Computed values

compound, space group, case, measured, method, remark, result
Ti2C, P-3m1, "neutral interstitial Ti, 27-atom host supercell", -, DFT-PBEsol, -, density of electronic states g(E) within roughly 0.4 eV on either side of the Fermi level 0.886 states/eV per atom
Ni5Ge, Cmmm, -, -, DFT (LDA), -, net magnetic moment μ 0.13 μB per atom
Lu2Si2O7, P21/c, "(010) face, 5.3-Å-thick slab", "bulk Lu2Si2O7 (C2/m): optical gap = 7.15 eV (10 K, exciton peak in synchrotron VUV luminescence excitation)", HISS, -, theoretical min. direct gap 5.982 eV
KMnCl3, P-1, "neutral Cl vacancy (site 3 of 3), 30-atom simulation cell, with respect to the elemental phases", -, hybrid DFT (HSE06), -, defect formation energy 4.30 eV
Zn25Cd2, P1, middle pair, -, DFT (r2SCAN), doubtful: the reference from which the result counts may be unsound, pair binding energy (negative = bound) -0.121 eV
HfTa2C2, Immm, -, -, DFT-PBEsol, -, Debye temperature ΘD from the average sound velocity 447.9 K
Hf12Te3S, P1, -, -, hybrid DFT (HSE06), -, theoretical VBM–CBM gap 0.00 eV
Zn3Al, P4/mmm, "(110) face, 11.8-Å-thick slab", -, r2SCAN+D3(BJ), -, density of electronic states g(E) within roughly 0.2 eV on either side of the Fermi level 0.314 states/eV per atom
Hf2Ti2SnS10, C2/m, -, -, HSE06+D3(BJ), doubtful: it includes the strain energy of another functional's geometry, ΔHf -1.47 eV atom⁻¹
NbGe2, P3212, "Au substituting for Ge, 1 in 18", -, MS1, -, density of electronic states g(E) within roughly 0.4 eV on either side of the Fermi level 0.336 states/eV per atom
In5N2PAs2, Cm, "neutral Cu interstitial, 30-atom cell", -, OFR2, -, density of electronic states g(E) within roughly 0.4 eV on either side of the Fermi level 0.111 states/eV per atom
TaNbW4, P-3m1, "(11-20) face, 9.0-Å-thick slab", -, DFT-PBEsol, -, density of electronic states g(E) within roughly 0.2 eV on either side of the Fermi level 0.720 states/eV per atom
ZnVO3, Cmcm, -, -, DFT-PBEsol, -, G_Hill 27.93 GPa; E_VRH 78.22 GPa; largest atomic spin magnetic moment 0.755 Bohr magnetons; ν (Hill average) 0.400; longitudinal wave velocity of the polycrystalline aggregate 6.516 km/s; polycrystalline transverse sound velocity 2.660 km/s
Ti4CrAlC2, P-6m2, -, -, DFT (r2SCAN), -, lattice parameter a 3.027 angstrom; cell parameter along the c axis 13.78 angstrom
Au3Zn, P-6m2, -, -, r2SCAN+SOC, doubtful: it includes the strain energy of another functional's geometry, ΔHf -0.09 eV atom⁻¹
6R-TaS2, R3m, "Au substituting for Ta (site 1 of 2), 1 in 8", -, OFR2, -, density of electronic states g(E) within roughly 0.4 eV on either side of the Fermi level 0.513 states/eV per atom
La3Pt2NiSn3, P-62m, -, -, hybrid DFT (HSE06), doubtful: it includes the strain energy of another functional's geometry, ΔHf -1.08 eV atom⁻¹
Ti2Ga, Cmcm, "(001) surface, 6.8 Å film", -, DFT (r2SCAN), -, work function 4.34 eV
BaLa2PdO5, P4/mbm, "Fe substitutional on Pd, 1 out of 4", -, PBEsol+DMFT, -, maximum dynamically screened moment of a d shell in the paramagnetic state 3.800 Bohr magnetons; largest equal-time local magnetic moment of any d shell 3.849 Bohr magnetons
KTlCdSnTe4, I222, "(010) face, 12.6-Å-thick slab", -, r2SCAN+SOC, -, specific surface energy 0.18 J/m^2
Y3Cu2, Cmmm, "(100) face, 6.6-Å-thick slab", -, DFT (r2SCAN), -, work function 3.10 eV
Ni5In, Cmmm, "(100) face, 5.5-Å-thick slab", -, hybrid DFT (HSE06), doubtful, work function 4.32 eV
Bi2Si2O7, C2/m, "Ge substitutional on Si, 1 out of 6", -, hybrid DFT (HSE06), -, ΔE_sub 3.62 eV
barite (BaSO4), -, "(001) face, 3.6-Å-thick slab", -, MACE-MPA-0 (machine-learned potential), -, specific surface energy 0.38 J/m^2
Ti4TaMn, C2/m, "(010) face, 6.6-Å-thick slab", -, DFT-PBEsol, -, specific surface energy 2.25 J/m^2
La2SnO, P4/nmm, "(001) face, 9.2-Å-thick slab", -, SOGGA, -, density of electronic states g(E) within roughly 0.2 eV on either side of the Fermi level 0.248 states/eV per atom
Co3NiB4, Pm, -, -, RPA@r2SCAN, -, ΔH_mix relative to CoB (Pnma) and NiB (Pnma) -13.17 meV/atom
TiPt4Ni3Si8, Pm, "neutral Ti antisite on the Ni site (site 2 of 3), 32-atom simulation cell, with respect to the elemental phases", -, hybrid DFT (HSE06), doubtful: it includes the strain energy of another functional's geometry, defect formation energy 0.04 eV
Ca2In2S5, P-3m1, "2D sheet, 2 ML", -, rVV10, -, me* 0.18 m₀
Hf5Zr7Fe2Ni2, C2, -, -, DFT-PBEsol, -, Hf–neighbour distance averaged over the 4 closest atoms 2.996 angstrom; Zr–neighbour distance averaged over the 4 closest atoms 2.741 angstrom
LaAuO3, P21/m, "neutral La antisite on the Au site, 30-atom simulation cell, with respect to the elemental phases", -, DFT-PBEsol, -, defect formation energy -6.28 eV
RhPtPdSn, Pmmm, "neutral Pd-on-Pt antisite, 32-atom cell", -, hybrid DFT (HSE06), -, density of electronic states g(E) within roughly 0.4 eV on either side of the Fermi level 0.612 states/eV per atom